Computed values

Q: What does r2SCAN give for Th5Sb3 [P63/mcm] (at 2 GPa)?
A: The density of states within about 0.4 eV of the Fermi level is 1.018 states/eV per atom.

Task: estimate the HSE06@PBE result for LuGa2AlO6 [Cm, monoclinic] (+3% biaxial strain in the (001) plane).
Answer: computed band gap 3.87 eV

Task: estimate the r2SCAN result for Sr2MgWO6 [I4/m, tetragonal] (-1% biaxial strain in the (001) plane).
Answer: volume 12.2 Å³/atom

Task: estimate the PBE result for Sc2InN3 [Immm, orthorhombic] (at 4 GPa).
Answer: static dielectric constant 43.9

Task: estimate the PBEsol result for K2TaVO6 [Amm2, orthorhombic].
Answer: lattice constant a 7.593 Å, lattice constant b 5.653 Å, lattice constant c 5.726 Å, density 5.487 g/cm³, mean distance to the nearest neighbour 1.996 Å and shortest distance from K to its first shell of neighbours 2.704 Å

Task: estimate the PBE result for KLaTi2O6 [Pmm2, orthorhombic] (on the lattice of KLaHf2O6).
Answer: hole mass (harmonic mean over directions) 1.686 m_e

Q: What does PBEsol give for HfTi2NiSi4 [Pm, monoclinic] (+1.5% biaxial strain in the (100) plane, other dimensions held)?
A: The computed band gap is 0.00 eV.

Task: estimate the r2SCAN result for LiFeHf2O6 [Pmm2, orthorhombic] (at 8 GPa).
Answer: computed band gap 0.22 eV

Q: What does LDA give for Zn3Sn5O8 [P4mm, tetragonal]?
A: The computed band gap is 0.00 eV.

Q: What does r2SCAN give for Ru7B3 [P63mc, hexagonal] (+2% biaxial strain in the (10-10) plane)?
A: The volume is 11.6 Å³/atom.
Experimentally, unstrained Ru7B3 (P63mc) has a volume of 11.37 Å³/atom (diffraction).

Task: estimate the PBEsol result for TiO2 [Pnma, orthorhombic] (-1.5% biaxial strain in the (001) plane).
Answer: static dielectric constant 12.5
As measured, unstrained TiO2 (rutile, P42/mnm) has a static permittivity of 100 (ceramic).

Task: estimate the LDA result for Cu4Al3 [C2/m, monoclinic] (+2% biaxial strain in the (001) plane).
Answer: computed band gap 0.00 eV
Experiment gives unstrained Cu4Al3 (monoclinic) a band gap of 0 eV (metallic, no gap).

Task: estimate the rigid-ion Morse (force field) result for Li8GeO6 [R-3, rhombohedral].
Answer: shear modulus (Hill average) 41.32 GPa, Young's modulus (Hill average) 113.1 GPa, elastic constant C11 187.8 GPa, elastic constant C12 130.0 GPa, elastic constant C13 96.93 GPa and elastic constant C33 272.2 GPa

Q: What does PBEsol give for CdCo3O4 [Pm, monoclinic] (remark: not the ground state)?
A: The density of states at the Fermi level is 0.757 states/eV per atom, the spin polarisation near the Fermi level is -71.66 % and the largest spin moment on one atom is 2.509 μB.

Task: estimate the PBEsol result for ordered Ge0.5Si0.5O2 [Cmmm, orthorhombic] (+2% biaxial strain in the (001) plane, other dimensions held).
Answer: mean distance to the nearest neighbour 1.836 Å, shortest distance from O to its first shell of neighbours 1.812 Å and longest distance from O to its first shell of neighbours 1.979 Å

Task: estimate the PBE result for CoNi3Si8 [Cmmm, orthorhombic] (+3% uniaxial strain along [001]).
Answer: density of states within about 0.4 eV of the Fermi level 0.223 states/eV per atom, energy relative to the unstrained cell 6.503 meV/atom and uniaxial stress, positive in tension 5.089 GPa